MgIrP (P21/c) / HSE12s / electronic DOS in a window of about ±0.4 eV centered on the Fermi energy: 0.134 states/eV per atom
HfTi3C2Si2 (Pm), neutral Si vacancy (10-fold site), 32-atom cell / DFT-HSE06 / electronic DOS in a window of about ±0.4 eV centered on the Fermi energy: 0.333 states/eV per atom
4Ha-tantalum diselenide, substitutional oxygen on the selenium site (site 3 of 4), x_O = 12.5% / rVV10 / electronic DOS in a window of about ±0.4 eV centered on the Fermi energy: 0.671 states/eV per atom
Ti3Nb13 (Amm2), Sc substituting for Ti (next to 12 Nb and 2 Ti), 1 in 6 / r2SCAN+SOC / electronic DOS in a window of about ±0.4 eV centered on the Fermi energy: 1.401 states/eV per atom
ZnRu3Mn3P4 (P-6m2, hexagonal), substitutional arsenic on the phosphorus site (9-fold site), 1 out of 12 / vdW-DF2 / electronic DOS in a window of about ±0.4 eV centered on the Fermi energy: 0.721 states/eV per atom / spin polarization near EF: -13.78 % / net spin magnetisation per cell: 20.37 μ_B / largest atomic spin magnetic moment: 2.281 μ_B
Al12Co7 (P-1, triclinic), substitutional zinc on the aluminum site (site 4 of 6), 1 out of 24 / DFT-PBEsol / electronic DOS in a window of about ±0.4 eV centered on the Fermi energy: 0.620 states/eV per atom / spin polarization near EF: -4.55 % / net spin magnetisation per cell: 0.831 μ_B / largest atomic spin magnetic moment: 0.246 μ_B
Pt2Ta2ZrSe10 (P3m1, trigonal), substitutional antimony on the platinum site (site 2 of 2), 1 out of 6 / DFT-PBEsol / electronic DOS in a window of about ±0.4 eV centered on the Fermi energy: 0.364 states/eV per atom
HfZrCu2Sn4 (P4mm) / vdW-DF3-opt2 / electronic DOS in a window of about ±0.4 eV centered on the Fermi energy: 0.426 states/eV per atom
Al2NbTi5C4 (P3m1, trigonal), neutral vacancy on the aluminum sublattice (next to 6 Al and 6 Ti), supercell size: 48 atoms / DFT-PBEsol / electronic DOS in a window of about ±0.4 eV centered on the Fermi energy: 0.410 states/eV per atom
SrLaAuGe (F-43m), neutral N interstitial, 32-atom cell / r2SCAN+D3(BJ)+SOC / electronic DOS in a window of about ±0.4 eV centered on the Fermi energy: 0.277 states/eV per atom
InTiHf2C (P2/m, monoclinic), substitutional gallium on the indium site, 1 out of 6 / DFT-r2SCAN / electronic DOS in a window of about ±0.4 eV centered on the Fermi energy: 0.577 states/eV per atom
PtSeTe (C2/m, monoclinic), substitutional bromine on the tellurium site, 1 out of 12 / DFT-r2SCAN / electronic DOS in a window of about ±0.4 eV centered on the Fermi energy: 0.346 states/eV per atom
Ni7PdGeSi7 (Pm, monoclinic) / vdW-DF2 / electronic DOS in a window of about ±0.4 eV centered on the Fermi energy: 0.294 states/eV per atom
ordered Mn3Ge0.5Si0.5 (P4/mmm, tetragonal), neutral germanium on the manganese site (next to 8 Mn and 4 Si), supercell size: 32 atoms / DFT-PBEsol / electronic DOS in a window of about ±0.4 eV centered on the Fermi energy: 1.029 states/eV per atom / spin polarization near EF: 39.68 % / net spin magnetisation per cell: 39.81 μ_B / largest atomic spin magnetic moment: 1.851 μ_B
rock-salt chromium nitride / HSE03 (remark: not the ground state) / electronic DOS in a window of about ±0.4 eV centered on the Fermi energy: 0.076 states/eV per atom / spin polarization near EF: 85.17 % / largest atomic spin magnetic moment: 2.682 μ_B [measured: ordered moment 2.4 μB (for Cr, in the orthorhombic phase below the Néel point, by neutron diffraction)]
GaLa3O (R-3m, rhombohedral), substitutional sulfur on the oxygen site, 1 out of 7 / DFT-r2SCAN / electronic DOS in a window of about ±0.4 eV centered on the Fermi energy: 0.671 states/eV per atom
Ga3B5N4As4 (Cm, monoclinic) / HSE12s (remark: doubtful) / electronic DOS in a window of about ±0.4 eV centered on the Fermi energy: 0.093 states/eV per atom
AlCu4Zr (F-43m, cubic) / DFT (LDA) / electronic DOS in a window of about ±0.4 eV centered on the Fermi energy: 0.556 states/eV per atom
Sn2GeSi (Cm), neutral Si vacancy (site 3 of 3), 24-atom cell / optB88-vdW / electronic DOS in a window of about ±0.4 eV centered on the Fermi energy: 0.206 states/eV per atom
NbW3S3Se5 (Cm), neutral Se vacancy (site 5 of 5), 24-atom cell / GFN1-xTB (tight binding) / electronic DOS in a window of about ±0.4 eV centered on the Fermi energy: 0.200 states/eV per atom
VNbTa3 (C2/m, monoclinic), substitutional tungsten on the tantalum site (next to 2 Nb, 8 Ta and 4 V), x_W = 8.33% / WC (remark: doubtful: the k-mesh, or the interpolation on it, may be too coarse) / electronic DOS in a window of about ±0.4 eV centered on the Fermi energy: 1.339 states/eV per atom
Au2Hf (I4/mmm, tetragonal), neutral vacancy on the hafnium sublattice, supercell size: 27 atoms / DFT-r2SCAN / electronic DOS in a window of about ±0.4 eV centered on the Fermi energy: 0.292 states/eV per atom
Al3La9N2 (P-3m1, trigonal) / DFT-PBEsol / electronic DOS in a window of about ±0.4 eV centered on the Fermi energy: 0.902 states/eV per atom
Ga3Sr4Ge (Pmm2, orthorhombic), neutral oxygen interstitial defect, supercell size: 32 atoms / BEEF-vdW / electronic DOS in a window of about ±0.4 eV centered on the Fermi energy: 0.608 states/eV per atom